First-principles data

With SevenNet-l3i5 (machine-learned potential), we obtain for Ti3Co3GeSi2 [#189] (3 GPa) a volume of 12.9 Å³ per atom.

Calculations on MgZnO2 (magnesium zinc oxide) [#160] (+1% (0001) biaxial strain) with WC yield a volume of 12.1 Å³ per atom.

With MACE-MPA-0 (machine-learned potential), we obtain for Ru5Ni2Pt [Pm] (at 6 GPa) a volume of 13.1 Å³ per atom.

With r2SCAN, we obtain for cubic double perovskite Pb2MgWO6 a volume of 12.7 Å³ per atom. In the lab, Pb2MgWO6 (Pnma) shows a volume of 12.90 Å³/atom (diffraction).

With PBE, we obtain for TaSiGe2 [#115] a volume of 24.0 Å³ per atom.

Calculations on MoGeSi [#107] with LDA yield a volume of 13.8 Å³ per atom.

With LDA, we obtain for B2 TiAu (remark: doubtful) a volume of 16.3 Å³ per atom. In experiments on it, the volume is 17.23 Å³/atom (diffraction).

Calculations on hexagonal WO3 [#191] with r²SCAN+rVV10 yield a volume of 15.0 Å³ per atom. Experimentally, WO3 (P6/mmm) has a volume of 14.99 Å³/atom (diffraction).

Calculations on intermetallic Ni3Ag3Sn2 [#6] (+3.6% (001) biaxial strain) with WC yield a volume of 16.1 Å³ per atom.

With r2SCAN, we obtain for ZrTiMo2Si4 (zirconium titanium molybdenum silicide) [#25] a volume of 15.8 Å³ per atom.

With PBE+D3+SOC, we obtain for S [P3121] (remark: doubtful: it relaxed to a cell whose proportions differ from the given one's by over 8%) a volume of 25.4 Å³ per atom. When S (Fddd) is measured, the volume is 25.52 Å³/atom (diffraction).

Calculations on zinc-blende CdS [F-43m] (-1.5% uniaxial strain along [001]) with Stillinger-Weber (force field) yield a volume of 24.7 Å³ per atom. In experiments on unstrained CdS (F-43m), the volume is 24.81 Å³/atom (diffraction).

Calculations on In3PAsSb [#156] with PBEsol+D3(BJ) yield a volume of 28.2 Å³ per atom.

Calculations on B2 NiAl (+1.5% (111) biaxial strain) with PET-MAD-S 1.6 (machine-learned potential) yield a volume of 12.0 Å³ per atom. When unstrained NiAl (Pm-3m) is measured, the volume is 11.96 Å³/atom (diffraction).

Calculations on SnO2 (tin oxide) [#33] with PBE yield a volume of 21.3 Å³ per atom. Experimentally, SnO2 (P42/mnm) has a volume of 11.92 Å³/atom (diffraction).

With PBEsol, we obtain for Sn3GeSi2N8 [#6] a volume of 13.6 Å³ per atom.

With GFN1-xTB (tight binding), we obtain for TiZr2TaSe8 [C2/m] (-0.75% biaxial strain in the (100) plane) (remark: doubtful: it relaxed to a cell whose proportions differ from the given one's by over 8%) a volume of 21.1 Å³ per atom.

Calculations on SiC [P-6m2] with r2SCAN yield a volume of 9.0 Å³ per atom. In the lab, SiC (24-layer polytype, R3m) shows a volume of 10.37 Å³/atom (diffraction).

Calculations on PbSi5Ge6 [#156] with PET-OMat-S (machine-learned potential) yield a volume of 23.5 Å³ per atom.

With r2SCAN, we obtain for AgAuF4 (silver gold fluoride) [#140] (-2% (001) biaxial strain) a volume of 14.4 Å³ per atom. In the lab, unstrained AgAuF4 (I4/mcm) shows a volume of 15.12 Å³/atom (diffraction).

With SevenNet-l3i5 (machine-learned potential), we obtain for intermetallic TaWMo2 [#10] a volume of 16.5 Å³ per atom.

Calculations on Cd5S3SeTe [Imm2] with LDA yield a volume of 26.7 Å³ per atom.

Calculations on BeSc2P2S [#187] (6 GPa) with PBE yield a volume of 19.7 Å³ per atom.

Calculations on alpha-B [R-3m] with PBEsol yield a volume of 7.1 Å³ per atom. Measurements on it find a volume of 7.32 Å³/atom (diffraction).

With MACE-MPA-0 (machine-learned potential), we obtain for InGa2Sb2As [P3m1] a volume of 30.0 Å³ per atom.

Calculations on wurtzite GeC [#186] (4.5 GPa) with PBEsol yield a volume of 11.6 Å³ per atom.

With MACE-MPA-0 (machine-learned potential), we obtain for InAlO3 (indium aluminum oxide) [#194] a volume of 11.2 Å³ per atom.

With LAK, we obtain for PdCoOS [#160] (+2% (11-20) biaxial strain) a volume of 14.1 Å³ per atom.

Calculations on trigonal Te [P3121] with r2SCAN yield a volume of 35.9 Å³ per atom. Measurements on Te (P3121) find a volume of 33.94 Å³/atom (diffraction).

With SevenNet-0 (machine-learned potential), we obtain for NiBi2SnO6 [R3] a volume of 13.6 Å³ per atom.

Calculations on AlGaN2 [P3m1] with SevenNet-0 (machine-learned potential) yield a volume of 11.2 Å³ per atom.

With PBE, we obtain for CdHgW2O8 (cadmium mercury tungsten oxide) [#3] a volume of 13.4 Å³ per atom.